First-principles data

Calculations on YAlO3 (yttrium aluminum oxide) [R-3c] (+0.75% isotropic strain within the (0001) plane) with SevenNet-0+D3(BJ) (machine-learned potential) yield a volume per atom of 10 A^3/atom. In experiments on unstrained YAlO3 (P63/mmc), the volume is 12.34 Å³/atom (diffraction).

With PBEsol, we obtain for GaAl3O6 [R3] (+1% uniaxial strain along [11-20]) an a of 4.833 Å, a unit cell dimension c of 13.10 Å, a ρ of 4.608 g/cm3, a mean nearest-neighbor separation of 1.874 Å, a min. Ga–1NN distance of 1.910 Å and a longest Ga–neighbour distance in the first coordination sphere of 2.109 Å.

Calculations on NbWMo2 [Fm-3m] with PBE yield a formation energy from the elements of -0.1 eV atom⁻¹.

Calculations on α-SiZr [Pnma] with r²SCAN yield a bulk modulus B_0 of 149 GPa.

With PBEsol, we obtain for Li2CuCl3 (lithium copper chloride) [P-3m1] a calculated minimum direct band gap of 2.497 eV.

Calculations on TaNbC2 (tantalum niobium carbide) [Fd-3m] with PBE yield a formation energy from the elements of -0.6 eV atom⁻¹.

With HSE06@PBE, we obtain for a 2D sheet of Hf2S3Se (in-plane uniaxial ε = +0.75%, ⊥ shortest lattice translation) an electron affinity (EA) of 4.7 eV.

Calculations on MnCoNi2 [Pmmm] with PBEsol yield an a of 2.461 Å, a unit-cell parameter b of 3.505 Å, a unit cell dimension c of 4.941 Å, a ρ of 9.010 g/cm3, a mean nearest-neighbor separation of 2.438 Å and a min. Ni–1NN distance of 2.416 Å.

Calculations on the Fe-Pt-Ni compound Fe2PtNi9 [Cmmm] (uniaxially strained by +1.6% along [100], zero transverse strain) with PBEsol yield an electronic density of states near the Fermi level (within about 0.4 eV) of 1.105 states/eV per atom, a near-E_F spin polarization of -51.58 %, a largest local spin magnetic moment μ_spin of 2.838 μ_B, an elastic strain energy of 2.914 meV atom⁻¹ and a σ_uniaxial (tensile > 0) of 5.636 GPa.

With PBE, we obtain for BrCl2K3 [P-6m2] (P-6m2 ordering, 38% unlike pairs) a volume per atom of 34 A^3/atom.

Calculations on ZrPtS4 [P2/m] with WC yield a hole effective mass m_h* harmonically averaged over directions of 0.563 m0.

Calculations on GaAlAs2 (gallium aluminum arsenide) [C2] with GFN1-xTB (tight binding) yield a volume per atom of 23 A^3/atom.

Calculations on La4Zr3O12 (lanthanum zirconium oxide) [R-3] (+1.6% isotropic strain within the (10-10) plane) with PET-MAD-S 1.6 (machine-learned potential) yield an elastic strain energy of 4.776 meV atom⁻¹ and an average of the two in-plane principal stresses (tension taken as positive) of 3.418 GPa.

Calculations on As4In6PSb [R3] (-0.5% [1-100] uniaxial strain) with MACE-MPA-0 (machine-learned potential) yield a volume per atom of 30 A^3/atom.

Calculations on NaBiF4 [R-3m] with r²SCAN (remark: doubtful) yield a m_e* of 1.39 m0.

With MACE-MPA-0 (machine-learned potential), we obtain for the Hf-Co-Ga compound HfCoGa5 [P4/mmm] (+0.5% isotropic strain within the (001) plane) an elastic strain energy of 0.437 meV atom⁻¹ and an average of the two in-plane principal stresses (tension taken as positive) of 0.865 GPa.

With LDA, we obtain for CN2Nb2W [Ima2] (remark: doubtful: it includes the strain energy of another functional's geometry) an energy per atom referenced to the Amm2 atomic arrangement of 5.433 meV atom⁻¹.

Calculations on NiSi2 [Fm-3m] (at 12 GPa) with PBE yield a min. optical phonon freq. at Γ (imag. as negative) of 341.6 cm-1.

Calculations on C40 Si2V (-3% [11-20] uniaxial strain) with r²SCAN yield an electronic density of states near the Fermi level (within about 0.2 eV) of 0.557 states/eV per atom.

With PBE, we obtain for TiReSe4 (titanium rhenium selenide) [P-6m2] (same cell size and shape as WReSe4) an electronic density of states near the Fermi level (within about 0.2 eV) of 0.719 states/eV per atom, a near-E_F spin polarization of 25.36 % and a largest local spin magnetic moment μ_spin of 0.449 μ_B.

With LDA, we obtain for Ge2Ni6P [P-62m] (under 2 GPa pressure) an electronic density of states near the Fermi level (within about 0.2 eV) of 0.212 states/eV per atom.

With PBEsol, we obtain for VFe [Pm-3m] a net magnetic moment μ of 0.4 μB/atom. Experimentally, it has a saturation moment per atom of 0.49 μB (CuZn type, 0 K, ordered state).

Calculations on TaVN2 (tantalum vanadium nitride) [P-6] with r²SCAN yield an a of 5.068 Å, a unit cell dimension c of 5.564 Å, a ρ of 10.46 g/cm3, a mean nearest-neighbor separation of 2.038 Å, a min. Ta–1NN distance of 2.015 Å and a longest Ta–neighbour distance in the first coordination sphere of 2.118 Å.

With SevenNet-0 (machine-learned potential), we obtain for Sr2BiTaO6 [Amm2] (+2% biaxial strain in the (010) plane, other dimensions held) an elastic strain energy of 3.845 meV atom⁻¹ and an average of the two in-plane principal stresses (tension taken as positive) of 1.645 GPa.

With PBEsol, we obtain for Cs2LiVO4 (cesium lithium vanadium oxide) [Cmc21] (-1% isotropic strain within the (001) plane) a volume per atom of 18 A^3/atom. Experiment gives unstrained Cs2LiVO4 (Cmc21) a volume of 19.02 Å³/atom (diffraction).

With MACE-MPA-0+D3(BJ) (machine-learned potential), we obtain for Hg4SeTe3 [R3m] (+1% [0001] uniaxial strain) an elastic strain energy of 0.515 meV atom⁻¹ and a σ_uniaxial (tensile > 0) of 0.493 GPa.

With r²SCAN, we obtain for a 2D sheet of MgAl2H8 (magnesium aluminum hydride) (under an in-plane biaxial strain of +0.5%) an elastic strain energy of 0.010 meV atom⁻¹ and a mean in-plane 2D stress (positive = tensile) of 0.141 N/m.

With PBEsol, we obtain for BaSrZrTiO6 [Pmm2] a formation energy from the elements of -3.3 eV atom⁻¹.

With SevenNet-0 (machine-learned potential), we obtain for RuCo2Cu [Cm] (-3% biaxial strain in the (100) plane) a volume per atom of 12 A^3/atom.

Calculations on Mg2Zn3O5 (magnesium zinc oxide) [Imm2] (-1% isotropic strain within the (001) plane) with r²SCAN yield a longest Mg–neighbour distance in the first coordination sphere of 1.966 Å and a lattice strain perpendicular to the (001) planes of 1.469 %.

With PBE, we obtain for Sb3Ga3P2As4 [Cm] (remark: doubtful: it includes the strain energy of another functional's geometry) a formation energy from the elements of -0.1 eV atom⁻¹.

With LDA, we obtain for Sc3Ga2Al3N8 (scandium gallium aluminum nitride) [Pm] (remark: doubtful) a hole effective mass m_h* harmonically averaged over directions of 4.247 m0.